Ca₂NI in No. 166, (112̄0) surface plane, 7.5 Å film
functional: r²SCAN
remark: doubtful: it includes the strain energy of another functional's geometry
γ_surf: 0.63 J/m2

Al₂GaAsSb₂ in No. 44, (100) surface plane, 8.5 Å film
functional: PBE+D3(BJ)
calculated direct band gap: 1.026 eV

SnGe3 in P3m1, Ga substituting for Ge (next to 4 Ge), 1 in 27
functional: PBEsol
energy of substitution: -0.22 eV

Cd2GeSiO6 in R3
functional: PBEsol
average electronic part of the relative permittivity: 4.419
n∞ (orientational average): 2.102
birefringence (ne − no): 0.061

HgS (mercury sulfide), slab cut parallel to the (110) plane, about 12 Å thick, with Se for the outermost S
functional: PBEsol
mean nearest-neighbour distance: 2.509 Å
vertical distance between the top and bottom atoms: 11.07 Å
substituent–host nearest-neighbor distance in the film: 2.590 Å

Ge2SbAuTe5 in P3m1, (11-20) surface, 4.2 Å film
functional: LDA
electron affinity: 4.25 eV

AlTi₂Hf₂N₃ in No. 194
functional: SCAN
remark: doubtful: it includes the strain energy of another functional's geometry
enthalpy of formation: -1.58 eV per atom

ordered PtGe₀.₅Si₀.₅, slab cut parallel to the (100) plane, about 7 Å thick (on the ordered crystal's own axes), with Ti for the outermost Ge
functional: LDA
work function Φ: 4.56 eV

Mo₃TaS₈ in No. 187, point defect As_{S} (site 4 of 4), 1 in 24
functional: GFN1-xTB (tight binding)
D(E) averaged from about 0.4 eV below to about 0.4 eV above EF: 0.370 states/eV per atom

perovskite cesium cadmium fluoride
functional: PBE
shear modulus (VRH average): 23.98 GPa
modulus of elasticity (Hill average): 62.66 GPa
elastic stiffness constant C11: 92.80 GPa
elastic stiffness constant C12: 34.66 GPa
elastic stiffness constant C44: 21.07 GPa
measured: shear modulus 28.04 GPa (perovskite (cubic), 298 K, Hill average from single-crystal constants, ultrasonic pulse), C11 107.8 GPa (elastic wave velocities), C12 40.5 GPa (elastic wave velocities), C44 25 GPa (elastic wave velocities)

fluorite-type platinum dialuminide, (110) surface plane, 12.6 Å film
functional: PW91
work function Φ: 4.53 eV

3R-gallium selenide, point defect Ga_{Se}× (site 1 of 2), 52-atom cell, Se-rich
functional: PBE+D3
remark: doubtful: it includes the strain energy of another functional's geometry
defect formation enthalpy ΔHf: 4.16 eV

W6Mo in C2/m, (110) surface, 4.3 Å film
functional: r2SCAN+SOC
D(E) averaged from about 0.2 eV below to about 0.2 eV above EF: 0.873 states/eV per atom

InPb4Te5 in I4/mmm, (110) surface, 12.8 Å film
functional: PBE
D(E) averaged from about 0.2 eV below to about 0.2 eV above EF: 0.155 states/eV per atom

Bi₂Sb₂Se₃Te₃, point defect V_{Se}× (next to 3 Bi and 3 Sb) in a sheet, 20-atom cell
functional: PBE
electron affinity: 4.61 eV

zinc-blende mercury selenide, (110) surface plane, 13.1 Å film
functional: WC
E_vac − E_VBM: 5.30 eV
measured: HgSe (F-43m): ionisation energy 5.8 eV (photoelectric threshold)

ordered Hf₀.₅Zr₀.₅O₂ in No. 7
functional: PBEsol
V/N: 11.1 Å³/atom

ordered Ta₃Sn₀.₅Ge₀.₅ in No. 200, point defect Ta_{Sn}×, 32-atom cell
functional: PBEsol
D(E) averaged from about 0.4 eV below to about 0.4 eV above EF: 0.858 states/eV per atom

Co₂Fe in No. 139, (001) surface plane, 15.9 Å film
functional: EAM (force field)
γ_surf: 2.00 J/m2

CeS (cerium monosulfide) in No. 225
functional: PBE
mean magnitude of the group velocity on the Fermi surface: 1.227 10⁵ m/s

beta-GaS in P63/mmc, sheet, 2 layers
functional: PBE+D3(BJ)
energy of cleavage: 0.29 J/m2

alpha-GeTe in R3m, (11-20) surface, 12.7 Å film
functional: r²SCAN
electron affinity: 4.09 eV
measured: GeTe (R3m): electron affinity 4.2 eV (2e+20 carriers per cm³, from Al-Al2O3-GeTe junction, tunnelling)

B1 indium nitride, (001) surface plane, 9.3 Å film
functional: r²SCAN
D(E) averaged from about 0.2 eV below to about 0.2 eV above EF: 0.123 states/eV per atom

B₄C₂TeSe, freestanding sheet
functional: PBE
calculated energy gap: 0.00 eV

ordered WSi₁.₅Ge₀.₅ in No. 38, (010) surface plane, 9.1 Å film
functional: r2SCAN+rVV10
calculated energy gap: 0.00 eV

HfSi₂N₄ in No. 160
functional: PBE0@PBE
calculated energy gap: 4.38 eV

LiSb in P4/mmm, neutral Sb vacancy, 32-atom cell, Li-rich
functional: rSCAN
remark: doubtful: it includes the strain energy of another functional's geometry
defect formation enthalpy ΔHf: -0.64 eV

CdZn3O4 in Cm, (010) surface, 8.3 Å film
functional: WC
electron affinity: 4.95 eV

ordered Ta₀.₅Nb₀.₅W in No. 10, point defect Zr_{Nb}, 12.5% Zr
functional: LDA
remark: doubtful: the k-mesh, or the interpolation on it, may be too coarse
D(E) averaged from about 0.4 eV below to about 0.4 eV above EF: 0.720 states/eV per atom

ZnTi₂Si in No. 47
functional: PET-OMat-S (machine-learned potential)
remark: without LO-TO splitting
top zone-centre optical mode: 325 cm^-1

Ga₄InAlSe₆, freestanding sheet
functional: PBE
enthalpy of formation: -0.61 eV per atom

WSSe in No. 164, point defect Se_{S}×, 24-atom cell, from the pure elements
functional: PBE+D3(BJ)
defect formation enthalpy ΔHf: 0.56 eV